DFT results

formula & space group & method & result & measured \\
\hline
C$_4$GeSi$_3$ & P3m1, #156 & GFN1-xTB (tight binding) & polycrystalline shear modulus in the Voigt-Reuss-Hill approximation 127.8 GPa; Hill Young's modulus E$_H$ 314.4 GPa; elastic stiffness coefficient c$_{11}$ 380.3 GPa; elastic stiffness coefficient c$_{12}$ 118.8 GPa; elastic stiffness coefficient c$_{13}$ 81.28 GPa & - \\
SSeZn$_2$ & P3m1, #156 & PET-OMat-S (machine-learned potential) & polycrystalline shear modulus in the Voigt-Reuss-Hill approximation 29.42 GPa; Hill Young's modulus E$_H$ 76.20 GPa; elastic stiffness coefficient c$_{11}$ 103.2 GPa; elastic stiffness coefficient c$_{12}$ 46.05 GPa; elastic stiffness coefficient c$_{13}$ 34.74 GPa; elastic stiffness coefficient c$_{33}$ 120.4 GPa & - \\
BrNTa$_4$ & P4mm, #99 & MACE-MPA-0 (machine-learned potential) & polycrystalline shear modulus in the Voigt-Reuss-Hill approximation 23.61 GPa; Hill Young's modulus E$_H$ 64.58 GPa; elastic stiffness coefficient c$_{11}$ 153.2 GPa; elastic stiffness coefficient c$_{12}$ 51.09 GPa; elastic stiffness coefficient c$_{13}$ 42.52 GPa; elastic stiffness coefficient c$_{33}$ 153.6 GPa & - \\
Ta2NbMoP4 & #156 & PET-OMat-S (machine-learned potential) & polycrystalline shear modulus in the Voigt-Reuss-Hill approximation 124.2 GPa; Hill Young's modulus E$_H$ 307.5 GPa; elastic stiffness coefficient c$_{11}$ 284.6 GPa; elastic stiffness coefficient c$_{12}$ 114.8 GPa; elastic stiffness coefficient c$_{13}$ 139.0 GPa; elastic stiffness coefficient c$_{33}$ 448.2 GPa & - \\
TaSi3C4 & P3m1 & PET-MAD-S 1.6 (machine-learned potential) & polycrystalline shear modulus in the Voigt-Reuss-Hill approximation 129.9 GPa; Hill Young's modulus E$_H$ 321.7 GPa; elastic stiffness coefficient c$_{11}$ 405.3 GPa; elastic stiffness coefficient c$_{12}$ 83.62 GPa; elastic stiffness coefficient c$_{13}$ 102.7 GPa; elastic stiffness coefficient c$_{33}$ 463.1 GPa & - \\
cubic perovskite CaO$_3$Sn & Pm$\bar{3}$m, #221 & PET-MAD-S 1.6 (machine-learned potential) & polycrystalline shear modulus in the Voigt-Reuss-Hill approximation 95.80 GPa; Hill Young's modulus E$_H$ 240.9 GPa; elastic stiffness coefficient c$_{11}$ 338.4 GPa; elastic stiffness coefficient c$_{12}$ 78.66 GPa; elastic stiffness coefficient c$_{44}$ 78.02 GPa & CaO3Sn (Pnma): shear modulus 89.3 GPa (powder, ultrasonic interferometry) \\
CsCl-type PtZr & - & EAM (force field) & polycrystalline shear modulus in the Voigt-Reuss-Hill approximation 26.43 GPa; Hill Young's modulus E$_H$ 74.92 GPa; elastic stiffness coefficient c$_{11}$ 159.5 GPa; elastic stiffness coefficient c$_{12}$ 147.2 GPa; elastic stiffness coefficient c$_{44}$ 61.69 GPa; Poisson's ratio (Hill) 0.417 & - \\
CSTiZn & R3m, #160 & SevenNet-l3i5 (machine-learned potential) & polycrystalline shear modulus in the Voigt-Reuss-Hill approximation 16.13 GPa; Hill Young's modulus E$_H$ 44.04 GPa; elastic stiffness coefficient c$_{11}$ 97.92 GPa; elastic stiffness coefficient c$_{12}$ 57.64 GPa; elastic stiffness coefficient c$_{13}$ 33.94 GPa; elastic stiffness coefficient c$_{33}$ 64.78 GPa & - \\
Al$_3$Ga$_3$Ni$_2$Pt$_2$ & Pm, #6 & SevenNet-l3i5 (machine-learned potential) & polycrystalline shear modulus in the Voigt-Reuss-Hill approximation 37.57 GPa; Hill Young's modulus E$_H$ 103.0 GPa & - \\
C & Fd-3m & PET-OMat-S (machine-learned potential) & polycrystalline shear modulus in the Voigt-Reuss-Hill approximation 493.2 GPa; Hill Young's modulus E$_H$ 1066 GPa; elastic stiffness coefficient c$_{11}$ 1000 GPa; elastic stiffness coefficient c$_{12}$ 136.3 GPa; elastic stiffness coefficient c$_{44}$ 538.8 GPa; Poisson's ratio (Hill) 0.081 & shear modulus 532.6 GPa (diamond, single crystal, GHz-ultrasonic interferometry), Young's modulus 1200 GPa (diamond, natural diamond), C11 1040 GPa (diamond), C12 125.2 GPa (diamond), C44 578 GPa (single crystal, 300 K), Poisson's ratio 0.07 (diamond, CVD) \\
Ga$_3$InTe$_4$ & P3m1, #156 & PBE+D3(BJ) & polycrystalline shear modulus in the Voigt-Reuss-Hill approximation 16.57 GPa; Hill Young's modulus E$_H$ 41.09 GPa; elastic stiffness coefficient c$_{11}$ 66.66 GPa; elastic stiffness coefficient c$_{12}$ 19.71 GPa; elastic stiffness coefficient c$_{13}$ 11.83 GPa & - \\
Zn4TeSe3 & P-43m & Stillinger-Weber (force field) & polycrystalline shear modulus in the Voigt-Reuss-Hill approximation 32.85 GPa; Hill Young's modulus E$_H$ 85.56 GPa; elastic stiffness coefficient c$_{11}$ 106.4 GPa; elastic stiffness coefficient c$_{12}$ 55.09 GPa; elastic stiffness coefficient c$_{44}$ 38.77 GPa & - \\